First-principles data

AlGaN₅Sc₃ (Cm, #8) by HSE06 => calculated widest gap in the density of states around E_F 1.749 eV, calculated E_LUMO − E_HOMO 1.749 eV
Y2Sc2InN5 (R3m), neutral Y-on-Sc antisite (site 1 of 2), 30-atom cell by HSE06 => calculated widest gap in the density of states around E_F 1.577 eV, calculated E_LUMO − E_HOMO 1.577 eV
tetragonal SrTiO3 (I4/mcm), Br substituting for O (4-fold site), 4.17% Br by PBEsol => calculated widest gap in the density of states around E_F 2.016 eV, calculated E_LUMO − E_HOMO 0.000 eV; vs experimental value: undoped SrTiO3 (perovskite, I4/mcm): band gap 3.26 eV (single crystal, 3 K, optical absorption)
CuInS2 (P63/mmc) by HSEsol => calculated widest gap in the density of states around E_F 1.979 eV, calculated E_LUMO − E_HOMO 1.979 eV; vs experimental value: CuInS2 (chalcopyrite, I-42d): band gap 1.53 eV